Calculated properties

Formula; Symmetry; Case; Theory; Remark; Result; experiment
ZrTi3Si4; No. 8; -; PET-MAD-S 1.6 (machine-learned potential); -; bulk modulus B 138 GPa; -
Mg2Ru3In; No. 65; -; PET-OMat-S (machine-learned potential); -; minimum optical phonon frequency ω_min at the Γ point (imaginary modes negative) -114.2 1/cm; -
YHBrI; P63mc; +2% uniaxial strain along [0001]; MGGAC; -; computed Eg 4.00 eV; -
Be2Cd2SeTe3; No. 42; -; DFT (PBEsol); -; "polycrystalline transverse sound velocity 2.037 km s⁻¹; Debye characteristic temperature from elastic data 228.3 K"; -
Cu2ZnSnSe3S; No. 8; using the Cu2CdSnSe3S cell parameters; HSE06 hybrid DFT; -; computed Eg 0.69 eV; Cu2ZnSn(S0.25Se0.75)4 (alloy, kesterite, I-4): optical gap 1.1 eV (film, solar cell absorber, S/(S+Se) ratio by EDS, external quantum efficiency)
Pb5S2Se2Te; No. 160; uniaxially strained by +2% along [0001]; HISS; -; "computed direct gap Eg,dir 1.105 eV; energy relative to the unstrained structure 1.284 meV atom⁻¹; uniaxial stress (tension positive) 0.669 GPa"; -
Y2PSb; No. 123; -; DFT (PBEsol); -; V/N 25.4 Å³/atom; -
BaSrZnGe; No. 38; -; MS-B86bl; -; "density of electronic states g(E) within roughly 0.2 eV on either side of the Fermi level 0.652 states/eV per atom; mean Fermi velocity ⟨vF⟩ 2.214 10⁵ m/s"; -
HfZr2TaN4; No. 10; -; PET-OMat-S (machine-learned potential); -; bulk modulus B 263 GPa; -
BeMg3Se4; No. 160; -; PET-OMat-S (machine-learned potential); without LO-TO splitting; top zone-centre optical mode 514 1/cm; -
polar orthorhombic hafnium dioxide; No. 29; -; r2SCAN meta-GGA; -; "minimum optical phonon frequency ω_min at the Γ point (imaginary modes negative) 122.0 1/cm; average lattice thermal conductivity at 300 K 11.53 W/(m·K); average lattice thermal conductivity of the isotopically pure crystal at 300 K 11.57 W/(m·K)"; HfO2 (phase not stated): thermal conductivity 1.14 W/(m K) (298 to 698 K)
Rb2TeO2F4; No. 87; uniaxially strained by -0.8% along [001]; DFT (PBEsol); without LO-TO splitting; top zone-centre optical mode 806 1/cm; -
Ca2IrPtN2; No. 47; -; SevenNet-l3i5 (machine-learned potential); -; "VRH shear modulus G 34.03 GPa; modulus of elasticity (Hill average) 90.73 GPa; ν_VRH 0.333; longitudinal acoustic velocity (polycrystalline average) 4.065 km s⁻¹; polycrystalline transverse sound velocity 2.035 km s⁻¹; Debye characteristic temperature from elastic data 265.9 K"; -
In2SbTe; No. 123; -; PET-OMAD-S (machine-learned potential); without LO-TO splitting; top zone-centre optical mode 132 1/cm; -
Sr2InO4; No. 139; -; TPSS; -; density of electronic states g(E) within roughly 0.2 eV on either side of the Fermi level 1.015 states/eV per atom; -
zincblende beryllia; -; -; rMS-RPBEl; -; V/N 7.1 Å³/atom; BeO (P63mc): volume 6.90 Å³/atom (diffraction)
BaAuIn2Si; I4mm; -; r2SCAN meta-GGA; -; ρ0λ along c 55.66 10⁻¹⁶ Ω m²; -
Au2CaSiTe4; No. 121; -; r2SCAN meta-GGA; -; minimum optical phonon frequency ω_min at the Γ point (imaginary modes negative) -29.06 1/cm; -
rocksalt zirconium mononitride; -; under +6.75% shear between [001] and [110]; HISS; -; minimum optical phonon frequency ω_min at the Γ point (imaginary modes negative) 515.7 1/cm; -
W2GaC; No. 194; -; PET-OMat-S (machine-learned potential); -; V/N 13.6 Å³/atom; -
SiSO; No. 24; -; HSE06 hybrid DFT; -; computed Eg 4.75 eV; -
nine-layer rhombohedral barium ruthenium trioxide; -; uniaxially strained by -1.6% along [0001]; HSE06 hybrid DFT; -; "density of electronic states g(E) within roughly 0.4 eV on either side of the Fermi level 0.349 states/eV per atom; energy relative to the unstrained structure 2.563 meV atom⁻¹; uniaxial stress (tension positive) -3.844 GPa"; -
Hf2SbAsBi2; No. 99; -; DFT (PBEsol); -; "maximum zone-centre phonon frequency ω_max of the modelled cell 181.6 1/cm; mixing energy relative to HfAsBi and HfSbBi in the P4/nmm structure 29.84 meV atom⁻¹"; -
LaPtSb; No. 186; -; DFT (PBEsol); -; "density of electronic states g(E) within roughly 0.2 eV on either side of the Fermi level 0.295 states/eV per atom; VRH shear modulus G 37.75 GPa; modulus of elasticity (Hill average) 100.0 GPa; single-crystal elastic constant C11 181.6 GPa; single-crystal elastic constant C12 116.4 GPa; single-crystal elastic constant C13 62.62 GPa"; -
Ta2FeCoNi4; No. 65; -; r2SCAN meta-GGA; -; E_form -0.19 eV per atom; -
Ta2Pd; P4/nmm; -; r2SCAN meta-GGA; -; minimum optical phonon frequency ω_min at the Γ point (imaginary modes negative) 80.21 1/cm; -
Hf3TaN4; Pmm2; +1.5% uniaxial strain along [100]; MACE-MPA-0 (machine-learned potential); -; "energy relative to the unstrained structure 3.250 meV atom⁻¹; uniaxial stress (tension positive) 6.044 GPa"; -
L12 VPd3; -; -; optB88-vdW; -; minimum optical phonon frequency ω_min at the Γ point (imaginary modes negative) 128.8 1/cm; -
Ag2In; No. 160; -; HSE06 hybrid DFT; -; density of electronic states g(E) within roughly 0.2 eV on either side of the Fermi level 0.261 states/eV per atom; -
Ba2Ag6SnPb; No. 38; -; optB88-vdW; doubtful: it includes the strain energy of another functional's geometry; E_form -0.23 eV per atom; -
Rb4HClBr2; P2/m; -; HSE06 hybrid DFT; -; computed Eg 4.48 eV; -
Sr3CaO4; Pm-3m; -1% uniaxial strain along [001]; rigid-ion Morse (force field); -; "energy relative to the unstrained structure 0.937 meV atom⁻¹; uniaxial stress (tension positive) -1.892 GPa"; -